Simulation summary

Crystal	Space group	System	Functional	Remark	Result	expt.
tantalum vanadium germanide TaVGe	No. 129	neutral Ge vacancy defect (Va_{Ge}), 24-atom supercell, elemental reference states	LDA	doubtful: it includes the strain energy of another functional's geometry	defect formation energy 3.79 eV	-
MnCN2	No. 166	P-for-N substitution (PN), substituted fraction x = 1/16	optB88-vdW	doubtful: it includes the strain energy of another functional's geometry	substitution energy 2.57 eV	-
cesium gold cadmium oxide Cs2AuCdO	No. 11	(010)-oriented surface, 9.7 Å thick film	MVS	-	conduction band minimum below the vacuum level 1.74 eV	-
Sr6GeN2	No. 12	(010)-oriented surface, 5.3 Å thick film	GGA-PBEsol	-	surface energy γ 0.37 J m⁻²	-
Gd2Nb2PO7	P1	far pair	PBEsol+U	-	M_tot per cell 28 μ_B; maximum site-projected spin moment 6.855 μ_B	-
V11Ru intermetallic	No. 71	-	HSE	-	calculated bandgap 0.00 eV	-
gold antimonide Au8Sb	No. 139	(100)-oriented surface, 8.9 Å thick film	r2SCAN+SOC	doubtful	density of states N(E) averaged over approximately EF ± 0.2 eV 0.341 states/eV per atom	-
AuCu2GeTe4	No. 121	neutral Cu vacancy defect (VCu), periodic cell with 32 atoms	r²SCAN	-	density of states N(E) averaged over approximately EF ± 0.4 eV 0.497 states/eV per atom	-
MoRh2Al intermetallic	No. 123	(110)-oriented surface, 6.0 Å thick film	r²SCAN	-	density of states N(E) averaged over approximately EF ± 0.2 eV 0.834 states/eV per atom	-
Pb3TeO4I2	C2	neutral Pb vacancy (site 3 of 3), 30-atom cell, from the pure elements	SevenNet-0 (machine-learned potential)	-	defect formation energy 2.32 eV	-
Co2PtNi2	-	(10-11) film, about 9 Å thick (on the ordered crystal's own axes)	HSE	-	calculated bandgap 0.00 eV	-
CaPdZn11 intermetallic	No. 2	-	r²SCAN	-	density of states N(E) averaged over approximately EF ± 0.4 eV 0.310 states/eV per atom	-
MnB4	Pnnm	-	GGA-PBEsol	-	mean atomic volume 7.1 Å³ per atom	MnB4 (C2/m): volume 7.33 Å³/atom (diffraction)
platinum boride Pt4B	No. 166	(0001)-oriented surface, 21.0 Å thick film	r2SCAN+SOC	doubtful: it includes the strain energy of another functional's geometry	surface energy γ 1.37 J m⁻²	-
RhIrAl4	P4/mmm	Ru substituting for Rh, 1 in 4	r²SCAN	-	density of states N(E) averaged over approximately EF ± 0.4 eV 0.296 states/eV per atom	-
Bi2Pd	Fm-3m	(110) surface, 14.3 Å film	HSE	-	calculated bandgap 0.00 eV	bulk Bi2Pd (C2/m): band gap 0 eV (a metal, no gap)
ZrPdAg intermetallic	No. 107	(110)-oriented surface, 12.3 Å thick film	r²SCAN	-	WF 4.25 eV	-
Sc2Pt5Ge	Pbam	Au substituting for Pt (site 2 of 3), 10% Au	LDA	-	density of states N(E) averaged over approximately EF ± 0.4 eV 0.463 states/eV per atom	-
2H-ScCuO2	-	vanadium-for-Sc substitution, substituted fraction x = 1/8	HSE	-	calculated energy gap between occupied and unoccupied states 2.835 eV; M_tot per cell 2 μ_B; maximum site-projected spin moment 1.872 μ_B	-
Cs2CeCl6	Fm-3m	(111) surface, 6.1 Å film	HLE16	-	ionisation energy 8.64 eV	-
Ba2CdTeO6	Fm-3m	-	HISS+SOC	-	calculated bandgap 4.01 eV	Ba2CdTeO6 (I4/m): band gap 3.3 eV (powder, diffuse reflectance)
AgZrPO5	C2/c	-	HSE	-	calculated widest DOS gap near the Fermi level EF 4.734 eV; calculated energy gap between occupied and unoccupied states 4.734 eV	-
barium iridium nickel arsenide BaIrNiAs2	No. 119	(100)-oriented surface, 8.0 Å thick film	HSE	doubtful	WF 3.36 eV	-
Ta5W intermetallic	No. 65	-	r2SCAN+SOC	-	density of states N(E) averaged over approximately EF ± 0.2 eV 1.091 states/eV per atom	-
RhPt2Pd8 intermetallic	No. 12	(001)-oriented surface, 17.7 Å thick film	SOGGA	-	WF 4.93 eV	-
Sc3RhAu2 intermetallic	No. 123	(101)-oriented surface, 9.4 Å thick film	r²SCAN	doubtful	density of states N(E) averaged over approximately EF ± 0.2 eV 0.780 states/eV per atom	-
KMg4Bi3 intermetallic	No. 123	neutral Bi vacancy defect (VBi) (4-fold site), periodic cell with 32 atoms	AM05	-	calculated widest DOS gap near the Fermi level EF 0.333 eV; calculated energy gap between occupied and unoccupied states 0.000 eV	-
Ta2Nb5 intermetallic	-	(0001) slab, t_film ≈ 13 Å, surface ∥ parent {111}_cubic, outermost Ta → V	r²SCAN	-	density of states N(E) averaged over approximately EF ± 0.2 eV 1.117 states/eV per atom; spin polarisation of the electronic states near the Fermi level 4.17 %; maximum site-projected spin moment 2.346 μ_B	-
ScNiAl intermetallic	No. 189	(10-10)-oriented surface, 17.7 Å thick film	r²SCAN	-	WF 3.56 eV	-
Sc5CN4	No. 87	(001)-oriented surface, 9.0 Å thick film	MACE-MPA-0 (machine-learned potential)	-	surface energy γ 1.27 J m⁻²	-
LaScPd2Ga2 intermetallic	No. 164	-	PET-MAD-S 1.6 (machine-learned potential)	without LO-TO splitting	highest Γ-point phonon frequency 208 cm-1	-
YMnPt6	P4/mmm	Ag substituting for Pt (next to 4 Mn and 8 Pt), 1 in 24	GGA-PBEsol	-	density of states N(E) averaged over approximately EF ± 0.4 eV 0.732 states/eV per atom; spin polarisation of the electronic states near the Fermi level 17.18 %; M_tot per cell 16.51 μ_B; maximum site-projected spin moment 3.841 μ_B	-